Calculations on MnSbO4 (I41/a, tetragonal) with r2SCAN+rVV10 yield a net magnetic moment of 0.67 μB/atom.
With DFT-PBE, we obtain for Sc3V2Ni15 (R-3m, rhombohedral) a net magnetic moment of 0.00 μB/atom.
With r2SCAN+U, we obtain for Rb2AgMoF6 (Fm-3m, cubic) a formation energy of -2.62 eV/atom.
With DFT-r2SCAN, we obtain for ScCrTe6 (R-3) a density of 5.52 g/cm³, an energy above competing phases of 165 meV/atom and a cohesive energy of 3.07 eV/atom.
Calculations on Li3TaSe4 (P-43m) with DFT-HSE06 yield a computed band gap of 3.48 eV.
With DFT-r2SCAN, we obtain for Ba4S3Cl2 (Cmcm, orthorhombic) a net magnetic moment of 0.00 μB/atom.
With DFT-PBE, we obtain for NaBi3S5 (C2/m, monoclinic) a net magnetic moment of 0.00 μB/atom.
Calculations on SrOs2Si2 (I4/mmm) with DFT-r2SCAN yield a volume of 18.2 Å³/atom.
With DFT-HSE06, we obtain for CaBeSbH (P3m1, trigonal) a computed band gap of 1.88 eV.
Calculations on ThOsAl2Si (I4mm, tetragonal) with DFT-r2SCAN yield a net magnetic moment of 0.00 μB/atom.
With r2SCAN+rVV10, we obtain for TlFe5Te8 (P2) a computed band gap of 0.00 eV.
Calculations on PbO2 (P42/nmc) with optB86b-vdW yield a volume of 13.3 Å³/atom. Experiment gives PbO2 (P42/mnm) a volume of 13.88 Å³/atom (diffraction).
With DFT-r2SCAN, we obtain for Na2Lu5Au3O10 (R-3m) a volume of 14.5 Å³/atom.
With DFT-PBE, we obtain for Gd2MgZn (Fm-3m) a largest atomic moment of 7.16 μB, a magnetisation of 1.71 T, a size of the spin polarisation at Fermi level of 3 % and a lead of parallel spins over the best other order of 11 meV per magnetic atom.
Calculations on La2PtH4O2 (Cmce) with DFT-HSE06 yield a computed band gap of 2.15 eV.
Calculations on CoAl2O4 spinel (double counting: following, kelvin: 600) with PBEsol+DMFT at 600 K, paramagnetic yield a paramagnet's largest lasting local moment along one axis by DMFT of 2.9 μB and a largest instantaneous local moment along one axis by DMFT of 2.89 μB.